Calculated properties

At the HSE06 level, Ba2Bi2O5 (space group Ima2) (biaxial ε_∥ = -3%, (001) plane) shows a volume per atom of 19.1 A^3/atom.
According to rVV10, C32H34N2O2S2 (space group P-1) (remark: doubtful: the cell isn't fully relaxed; without LO-TO splitting) has a top zone-centre optical mode of 3133 cm^-1.
According to vdW-DF-cx, PSF3 (space group Pmn21) (at 8 GPa) has a calculated E_gap of 4.79 eV.
At the r2SCAN level, YCuSn2S4 (space group P2/m) shows a mean distance d_avg of the 6 nearest atoms from the Cu site of 2.677 angstrom.
At the PBEsol level, Sc4RhPt2Ga (space group R-3m) shows a formation energy from the elements of -1.01 eV atom⁻¹.
According to HSE06, Nb2WMoCo8 (space group P3m1) (remark: doubtful: a missing or small moment may come from starting with too little spin, or none) has a formation energy from the elements of 0.53 eV atom⁻¹.
According to HSE12s, tin(II) selenide (space group P63/mmc) (cell parameters taken from SnS) has a D(E) averaged from about 0.2 eV below to about 0.2 eV above E_F of 0.181 states/eV per atom and an average v_F of 8.079 10⁵ m/s.
At the PET-OMat-S (machine-learned potential) level, Sc3Co4Zn (space group R-3m) shows a C44 of 56.05 GPa, a ν_H of 0.296, a longitudinal sound velocity v_l (polycrystalline) of 5.612 km/s, a S-wave velocity of the polycrystalline material of 3.023 km/s and a Debye temperature Θ_D from the average sound velocity of 414.9 K.
At the HSE06+D3 level, C9H6AuClN3PS3 (space group P-1) (at 4 GPa) shows a calculated E_gap of 3.69 eV.
At the PBEsol level, Co2MgSi (space group Fm-3m) shows a formation energy from the elements of -0.36 eV atom⁻¹.
According to MACE-MPA-0 (machine-learned potential), RuFe2ZnC (space group P4/mmm) (+2.4% uniaxial strain along [001]) has a volume per atom of 11.8 A^3/atom.
At the SOGGA11 level, Sr2LaMn2O7 (space group I4mm) (spins alternating (110) planes) (remark: doubtful: it includes the strain energy of another functional's geometry) shows a ΔE vs. FM start of 67.00 meV per Mn atom.
At the PBEsol level, ScAuAl (space group P-62c) (+0.8% biaxial strain in the (10-10) plane) (remark: doubtful: the k-mesh, or the interpolation on it, may be too coarse) shows a lattice parameter c of 7.496 angstrom, a minimum first-shell distance around Sc of 2.838 angstrom and a maximum first-shell Sc–neighbour separation r_max of 3.194 angstrom. In the lab, unstrained ScAuAl (P-62c) shows a = 7.229, c = 7.242 Å (single crystal, 295 K, single-crystal X-ray diffraction).
According to r2SCAN, Y4Pb5Ge (space group C2/m) has a D(E) averaged from about 0.2 eV below to about 0.2 eV above E_F of 0.450 states/eV per atom.
At the SevenNet-l3i5 (machine-learned potential) level, Mg2Ir3Ga (space group R-3m) shows a VRH shear modulus G of 47.69 GPa, a VRH Young's modulus of 131.3 GPa, a C11 of 277.8 GPa, a C12 of 171.4 GPa, a C13 of 115.1 GPa and a C33 of 255.6 GPa.
According to MACE-MPA-0 (machine-learned potential), LuCu7O12 (space group Im-3) has a formation energy from the elements of -0.99 eV atom⁻¹.
According to AM05, Sc3Cu (space group Cmcm) has a D(E) averaged from about 0.2 eV below to about 0.2 eV above E_F of 1.568 states/eV per atom.
At the HSE12 level, Sr2Pt3Ag4 (space group Fmmm) shows a calculated E_gap of 0.00 eV.
According to PBEsol, Fe3Co6Ni2Pd4 (space group P1) has a formation energy from the elements of 0.09 eV atom⁻¹.
According to r2SCAN, Ag2ZnSiS4 (space group Pc) (-1.5% uniaxial strain along [010]) has a conduction-band effective mass of 0.22 m_e.
At the HSE06 level, copper germanium telluride (space group Cm) shows a formation energy from the elements of -0.12 eV atom⁻¹. Experiment gives Cu2GeTe3 (phase not stated) a formation enthalpy of -92 kJ/mol, or -0.159 eV/atom (298 K, EMF).
At the SOGGA11 level, MgScSn6 (space group P4/mmm) shows a volume per atom of 25.9 A^3/atom.
At the r2SCAN level, HfSi3C4 (space group Amm2) (Amm2 order) shows a median of the optical transition energies of 5.955 eV.
According to r2SCAN, AgAuZnSiS4 (space group I-4) (biaxial ε_∥ = +2%, (001) plane) has a volume per atom of 20.8 A^3/atom.